We ran PBEsol on Zr2CoNi(010) [P21/m, no. 11] (thickness t = 4.0 Å) and found that its computed band gap is 0.00 eV.
We ran r2SCAN+D3(BJ) on a sheet of InSbS2Se [P21/m] (1 layer) and found that its computed band gap is 1.79 eV.
We ran HISS on EuPtGe [P213, no. 198] and found that its computed band gap is 0.00 eV. Experimentally, it has a band gap of 0 eV (metallic, no gap).
We ran HISS on a freestanding sheet of TiP2O6F2 [P-3m1, no. 164] (1L nanosheet) and found that its computed band gap is 5.00 eV.
We ran HSE06 on a (11-20) film of NbPtCu (about 9 Å thick, with Mn for the outermost Cu) and found that its computed band gap is 0.00 eV.
We ran HSE06 on the (0001) surface of Fr2RbSb [P63/mmc] (6.0 Å film) and found that its computed band gap is 0.54 eV.
When the (11-20) surface of CdZn2Se3 [P3m1] (6.1 Å film) is calculated with r2SCAN, the computed band gap is 2.18 eV.
When a (10-10) slab of Na3Ba3As2Bi (roughly 7 angstroms thick, using the ordered phase's crystallographic axes, outermost barium atoms replaced by calcium) is calculated with HISS, the computed band gap is 0.70 eV.
When rhombohedral Ni3Se2 [R32] is calculated with r2SCAN+rVV10, the computed band gap is 0.00 eV.
When Pd4Sn(100) [Fdd2, no. 43] (thickness t = 4.8 Å) is calculated with HISS, the computed band gap is 0.00 eV.
We ran AM05 on YZrAs(100) [P4/nmm, no. 129] (thickness t = 8.1 Å) and found that its computed band gap is 0.00 eV.
When Pd4Ni2Pt3 [Fmm2] is calculated with HSE06, the computed band gap is 0.00 eV.